Computed values

At the DFT (LDA) level, WC-type MoC shows an electronic density of states near the Fermi level (within about 0.2 eV) of 0.208 states/eV per atom and a mean Fermi speed of 5.755 10⁵ m/s.
When IrTe2 (C2) is measured, the volume is 23.77 Å³/atom (100 K, diffraction). According to DFT (LDA), CdI2-type IrTe$_2$ has an average volume per atom of 23.5 Å³/atom.
According to DFT-PBEsol, Bi$_2$RuAlO$_6$ in No. 225 (under 6 GPa pressure) has a theoretical bandgap of 0.00 eV.
According to PBE0@PBE, BaSnZr2O6 in P4/mmm has a theoretical E$_g$ (direct) of 4.742 eV.
At the PBE+D4 level, Ga$_2$AlN$_3$ in No. 186 (sheared by +2.25% between the [0001] and [11$\bar{2}$0] axes) shows a hole effective mass (harmonic mean over directions) of 0.555 m_e.
At the revPBE+D3 level, AlB$_3$N$_4$ in No. 44 (under 3 GPa pressure) shows an average volume per atom of 9.0 Å³/atom.
At the DFT (r2SCAN) level, clausthalite (PbSe) ((001) plane strained biaxially by +2%) shows a strain energy of 9.082 meV/atom and a mean in-plane stress σ$_∥$ (positive = tensile) of 2.440 GPa.
At the PET-OMat-S (machine-learned potential) level, Co$_4$InZn in No. 187 shows a shear modulus (VRH average) of 29.18 GPa, an E$_{VRH}$ of 81.93 GPa, an elastic stiffness c11 of 214.1 GPa, an elastic stiffness c12 of 155.7 GPa, an elastic stiffness c13 of 59.62 GPa and an elastic stiffness c33 of 298.3 GPa.
At the DFT-PBEsol level, CaPbHf$_2$O$_6$ in No. 38 shows a theoretical bandgap of 3.19 eV.
At the revPBE+D3(BJ) level, ordered In$_{0.5}$Ga$_{0.5}$N in No. 8 (-4.5% strain along the [001] axis, no transverse cell relaxation) shows a hole effective mass (harmonic mean over directions) of 0.261 m_e.
At the DFT-PBEsol level, ordered Ba$_{0.5}$Sr$_{0.5}$TiO$_3$ in No. 99 ((001) plane strained biaxially by +1.5%) shows an average volume per atom of 12.4 Å³/atom.
According to DFT-PBE, ordered Mg$_{0.25}$Zn$_{0.75}$O in No. 121 ((001) plane strained biaxially by +0.75%) (remark: doubtful) has an average electronic part of the relative permittivity of 4.351 and a mean long-wavelength refractive index of 2.086.